PET-OMat-S+D3(BJ) (machine-learned potential) predicts that 84R-SiC [R3m] has a volume per atom of 10 Å^3/atom. Measurements on it find a volume of 10.35 Å³/atom (diffraction).

hybrid DFT (HSE06) gives orthorhombic Ga$_2$Se$_3$ [Pnma] a calculated direct band gap of 2.122 eV and a median optical transition energy E$_{med}$ of 6.091 eV. In experiments on Ga2Se3 (α, sphalerite, F-43m), the smallest direct gap is 2.1 eV.

DFT-LDA gives cubic SiCl$_4$ [I$\bar{4}$3m] a volume per atom of 29 Å^3/atom.

DFT (r2SCAN) gives tetragonal MgCu$_2$GeTe$_4$ [I$\bar{4}$] a formation energy of -0.3 eV per atom.

DFT (r2SCAN) gives rhombohedral CrMnF$_6$ [R$\bar{3}$] a density of states within about 0.2 eV of the Fermi energy of 0.681 states/eV per atom, a degree of spin polarisation around E$_F$ of 100 % and a largest local magnetic moment (spin contribution) of 3.633 μB.

DFT (r2SCAN) predicts that orthorhombic Cu$_2$AlRh [Pmm2] (-2% biaxial strain in the (001) plane) has a unit cell dimension a of 2.676 angstrom, a b of 8.051 angstrom, a c of 4.669 angstrom, a crystal density of 8.484 g/cm3, a mean distance to the closest neighbouring atom of 2.494 angstrom and a minimum distance from Rh to its nearest neighbors of 2.519 angstrom.

DFT-LDA gives monoclinic GeSiO$_3$ [P2/c] (on the lattice of SnSiO3) a calculated direct band gap of 3.337 eV.

PET-OMAD-S (machine-learned potential) predicts that rhombohedral TiCdBr$_6$ [R$\bar{3}$] has a lowest optical phonon frequency at Γ (imaginary shown as negative) of 40.34 cm^-1.

DFT (r2SCAN) predicts that rhombohedral Al$_7$PAs$_6$ [R3m] (+2% biaxial strain in the (0001) plane, other dimensions held) has a CBM effective mass of 0.33 m_e.

PBEsol+DMFT gives tetragonal RuW$_2$B$_2$ [P4/mbm] a maximum long-time d-shell magnetic moment in the paramagnetic phase of 0.086 μB, a largest instantaneous d-shell moment m$_{inst}$ of 1.520 μB and a mass enhancement factor of 1.039.

r2SCANh gives monoclinic C$_6$H$_6$O$_4$ [P2$_1$] (at 4 GPa) a calculated direct band gap of 4.097 eV.

MACE-MPA-0 (machine-learned potential) predicts that orthorhombic BiIn$_2$SbO$_8$ [Immm] has a bulk modulus of 143 GPa.

SOGGA gives orthorhombic Pd$_5$V [Cmmm] a volume per atom of 14 Å^3/atom.

hybrid DFT (HSE06) gives tetragonal ordered MnCoPdGa$_{0.5}$Al$_{0.5}$ [P$\bar{4}$m2] a net magnetic moment μ of 1.4 μ_B/atom.

r2SCAN+rVV10 gives cubic Ti$_2$Ta [Fd$\bar{3}$m] a density of states within about 0.2 eV of the Fermi energy of 1.366 states/eV per atom, a degree of spin polarisation around E$_F$ of -12.86 % and a largest local magnetic moment (spin contribution) of 0.699 μB.

BLYP predicts that monoclinic Hf$_2$Ga$_2$O$_7$ [C2/m] (remark: doubtful: it includes the strain energy of another functional's geometry) has a formation energy of -2.7 eV per atom.